HCoOCl (space group P63mc), spins parallel | AM05 | calculated band gap: 0.00 eV
La2PbI2 (space group R-3m, No. 166), ε_biax = -1% in the (001) plane | rev-vdW-DF2 | calculated band gap: 0.19 eV
Hg2ZnTe3 (space group I4/mmm, No. 139) | HSE06 hybrid DFT | calculated band gap: 0.00 eV
TlInMnSnI6 (space group R3, No. 146) | WC | calculated band gap: 1.16 eV
InB3N4 (space group Amm2, No. 38), +1.5% biaxial (010) strain at constant perpendicular cell length | HSE06 hybrid DFT | calculated band gap: 1.97 eV
GaAlPAs (space group Pmm2, No. 25) | WC | calculated band gap: 1.12 eV
Ba2YAgO4 (space group P4/mmm, No. 123), under 20 GPa pressure | HSE06 hybrid DFT | calculated band gap: 2.55 eV
CoCu3 (space group Cmmm) | HSE06 hybrid DFT | calculated band gap: 0.00 eV
AsS (space group P-3m1) | PBEsol+D3(BJ) (remark: doubtful: the gap is so narrow that the bands may be crossed or inverted) | calculated band gap: 0.08 eV [experiment: AsS (realgar, P21/c): band gap = 2.5 eV]
NaInS2 (space group R-3m, No. 166) | DFT (PBEsol) | calculated band gap: 1.79 eV [experiment: band gap = 2.3 eV]
L10 VPt | mTASK | calculated band gap: 0.00 eV
Fe5CoRh2 (space group P4_2/mmc, No. 131) | HSE06 hybrid DFT | calculated band gap: 0.00 eV
Si (space group Ia-3, No. 206) | DFT (PBEsol) | calculated band gap: 0.00 eV [experiment: band gap = 0.03 eV (BC8, direct)]
MnPt5 (space group Amm2, No. 38) | HSE06 hybrid DFT | calculated band gap: 0.00 eV
Pb3CdSnTe5 (space group R3m, No. 160), +1.6% biaxial (0001) strain at constant perpendicular cell length | DFT-LDA | calculated band gap: 0.46 eV
ZnGeAs2 (space group P-4m2, No. 115) | MN12-SX | calculated band gap: 0.00 eV [experiment: ZnGeAs2 (chalcopyrite, I-42d): band gap = 1.15 eV (at Γ)]
TlYbSe2 (space group P6_3/mmc, No. 194) | HSE06 hybrid DFT (remark: doubtful: two programs disagree under PBEsol; 4f levels left out) | calculated band gap: 1.50 eV
NbNiAs (space group P-62m, No. 189) | HISS | calculated band gap: 0.00 eV
Al3Sb2As (space group Cmcm) | HSEsol | calculated band gap: 0.00 eV
NbTiMoS6 (space group P3m1, No. 156) | rev-vdW-DF2 | calculated band gap: 0.00 eV
Ba2Zn7Sn (space group P-4m2, No. 115), lattice fixed to that of Ba2Zn7Al | r2SCAN meta-GGA | calculated band gap: 0.00 eV
orthorhombic LaTiO3, under uniaxial strain of -1.6% in the [001] direction | PBEsol+DMFT | calculated band gap: 0.00 eV [experiment: unstrained LaTiO3 (Pnma): band gap = 0.1 eV (300 K, optical conductivity)]
C16H4Cl4P4 (space group P-1, No. 2) | r²SCAN+D3(BJ) | calculated band gap: 1.39 eV
KSbF4 (space group C2, No. 5) | DSH | calculated band gap: 8.03 eV
TiNi3SiGe (space group P-6m2, No. 187) | HSE06 hybrid DFT | calculated band gap: 0.00 eV
SnTe2 (space group P6_3/mmc, No. 194) | TASK | calculated band gap: 0.00 eV
C8H10P2 (space group P21/c) | HSE06+D3(BJ) | calculated band gap: 4.52 eV
Sb4N6S (space group Pnnm, No. 58) | LAK | calculated band gap: 1.28 eV
VTaSi (space group I4/mmm, No. 139), lattice fixed to that of ZrTaSi | DFT-LDA | calculated band gap: 0.00 eV
HfRhSn (space group Pnma, No. 62) | r2SCAN meta-GGA | calculated band gap: 0.00 eV
LaNi3PtAl6 (space group Amm2, No. 38) | r2SCAN meta-GGA | calculated band gap: 0.00 eV
Ga2RuIr (space group Fm-3m, No. 225) | PBEsol+DMFT | calculated band gap: 0.00 eV